According to GLLB-SC, HfZrO4 in Pc (at 4 GPa) has an effective mass of electrons of 1.45 m0.
At the GFN1-xTB (tight binding) level, GeSi$_{3}$C$_{3}$Sn in P3m1 (under an applied pressure of 4 GPa) shows a DOS near E$_{F}$ (about ±0.4 eV) of 0.121 states/eV per atom.
According to PBE0@PBE, CSiO$_{4}$ in P2$_{1}$ has a computed direct band gap of 9.233 eV.
According to DFT (LDA), α-Ga$_{2}$O$_{3}$ has a computed VBM–CBM gap of 2.57 eV. Experiment gives Ga2O3 (R-3c) a band gap of 5.1 eV (α, corundum).
According to rev-vdW-DF2, SnMoSe$_{4}$ in P$\bar{6}$m2 (under an applied pressure of 6 GPa) has a lattice constant a of 3.459 Å, a lattice parameter c of 11.94 Å, a mass per unit volume of 7.121 g/cm^3, a ⟨d$_{NN}$⟩ of 2.624 Å and a Sn-site bond length averaged over the 6 nearest neighbours of 2.687 Å.
According to MACE-MPA-0 (machine-learned potential), cubic PbZrO$_{3}$ in Pm$\bar{3}$m has a relative total energy (Amm2 phase taken as zero) of 50.36 meV atom⁻¹.
At the DFT-PBE level, CdCu$_{3}$O$_{4}$ in P3m1 shows a net magnetization of 0.16 μB/atom.
According to DFT-PBE, beta-MoB in Cmcm has a mass per unit volume of 8.548 g/cm^3, a ⟨d$_{NN}$⟩ of 2.084 Å, a lattice constant a of 3.156 Å, a length of lattice vector b of 8.520 Å, a lattice parameter c of 3.085 Å and a Mo-site bond length averaged over the 7 nearest neighbours of 2.358 Å. When MoB (Cmcm) is measured, the density is 8.5 g/cm³ (β, orthorhombic) and a = 3.142, b = 8.496, c = 3.072 Å (on the paper's own axes).
At the DFT-PBEsol level, InGa$_{5}$N$_{6}$ in Cm ((001) in-plane biaxial strain of -0.5%) shows an effective mass of electrons of 0.14 m0.
According to DFT-PBE, TaMo in Cmmm has a minimum optical phonon frequency ω$_{min}$ at the Γ point (imaginary modes negative) of 166.8 cm^-1.
At the HSE06@PBE level, a sheet of Hf$_{2}$Zr$_{3}$S$_{10}$ (under an in-plane biaxial strain of +1.2%) shows an electron affinity (EA) of 4.72 eV.
At the DFT-PBEsol level, Co$_{3}$NiSi$_{8}$ in Cmmm (uniaxial [010] strain of +2%) shows a DOS near E$_{F}$ (about ±0.4 eV) of 0.261 states/eV per atom, an energy difference ΔE with respect to the unstrained lattice of 2.030 meV atom⁻¹ and an applied uniaxial stress (σ > 0 for tension) of 2.720 GPa.
At the r²SCAN+D3(BJ) level, AuScNI in R3m (using the AuGaNI cell parameters) shows a DOS near E$_{F}$ (about ±0.2 eV) of 1.004 states/eV per atom and a Fermi velocity averaged over the Fermi surface of 2.796 10⁵ m/s.
According to DFT (LDA), a sheet of TlI (under an in-plane biaxial strain of +1.5%) has an energy difference ΔE with respect to the unstrained lattice of 3.009 meV atom⁻¹ and an average in-plane stress σ$_{2D}$ (+ tensile, − compressive) of 0.545 N/m.
According to HSEsol, MnSiN$_{2}$ in Cm has a net magnetization of 0.00 μB/atom.
At the DFT-r2SCAN level, CsK$_{4}$ in C2/m shows a computed VBM–CBM gap of 0.00 eV.
At the DFT-PBEsol level, hexagonal CdSe (uniaxial [0001] strain of -3%) shows an energy difference ΔE with respect to the unstrained lattice of 4.710 meV atom⁻¹ and an applied uniaxial stress (σ > 0 for tension) of -1.715 GPa.
At the PBE+U level, YCr$_{3}$Co$_{4}$O$_{12}$ in Im$\bar{3}$ shows a lattice constant a of 7.240 Å.
At the DFT-PBE level, AlGaN2 in P3m1 (remark: without LO-TO splitting) shows a top zone-centre optical mode of 685 cm^-1.
At the PET-OMAD-S (machine-learned potential) level, In$_{5}$P$_{3}$AsSb in R3m shows a minimum optical phonon frequency ω$_{min}$ at the Γ point (imaginary modes negative) of 30.10 cm^-1.
At the revPBE level, tetragonal WSi$_{2}$ in I4/mmm ((100) in-plane biaxial strain of -0.5%) shows a DOS near E$_{F}$ (about ±0.2 eV) of 0.088 states/eV per atom, an energy difference ΔE with respect to the unstrained lattice of 1.115 meV atom⁻¹ and an avg. in-plane stress (+ = tension) of -2.633 GPa.
According to PBE+U, Mn2SbFeO6 in P21/c has a net magnetization of 0.50 μB/atom. When Mn2SbFeO6 (ilmenite-type, Fe/Sb disordered, R-3) is measured, the saturation moment per atom is 0.435 μB (ceramic, 10 K, SQUID magnetometry).
At the DFT-PBEsol level, pyrite-type RuS2 in Pa-3 shows a mass per unit volume of 6.321 g/cm^3, a ⟨d$_{NN}$⟩ of 2.243 Å, a lattice constant a of 5.578 Å and a S-site bond length averaged over the 4 nearest neighbours of 2.300 Å. In experiments on RuS2 (Pa-3), the density is 6.14 g/cm³ (C2 type) and a = 5.607 Å (pyrite).
According to PET-MAD-S 1.6 (machine-learned potential), LiNbP$_{2}$ in R$\bar{3}$m (remark: without LO-TO splitting) has a top zone-centre optical mode of 365 cm^-1.
At the DFT-PBE level, ZnHgS$_{2}$ in P$\bar{4}$m2 (using the CdHgS$_{2}$ cell parameters) shows an effective mass of electrons of 0.05 m0.
According to DFT-PBEsol, rock-salt LaO has a DOS near E$_{F}$ (about ±0.2 eV) of 0.487 states/eV per atom and a Fermi velocity averaged over the Fermi surface of 7.209 10⁵ m/s.
At the PET-MAD-S 1.6 (machine-learned potential) level, GaAlO$_{3}$ in Cm ((001) in-plane biaxial strain of +0.8%) shows an atomic volume of 10.1 Å³ per atom.
According to WC, TaWCN in Pmm2 (+3% uniaxial strain along [001], other dimensions held) has a DOS near E$_{F}$ (about ±0.2 eV) of 0.102 states/eV per atom.
At the DFT-PBEsol level, a sheet of KGaSSe (remark: doubtful) shows an E$_{vac}$ − E$_{F}$ of 5.80 eV.
According to DFT-PBEsol, MoTa2 in P-3m1 (on the lattice of NbTa2) has a minimum optical phonon frequency ω$_{min}$ at the Γ point (imaginary modes negative) of 115.0 cm^-1.
At the rev-vdW-DF2 level, Pb$_{3}$C$_{2}$Ge in Imm2 shows a DOS near E$_{F}$ (about ±0.2 eV) of 0.165 states/eV per atom.
At the GFN1-xTB (tight binding) level, Ga3AlO6 in Cm (-0.5% biaxial strain in the (001) plane) shows an energy difference ΔE with respect to the unstrained lattice of 0.439 meV atom⁻¹ and an avg. in-plane stress (+ = tension) of -1.296 GPa.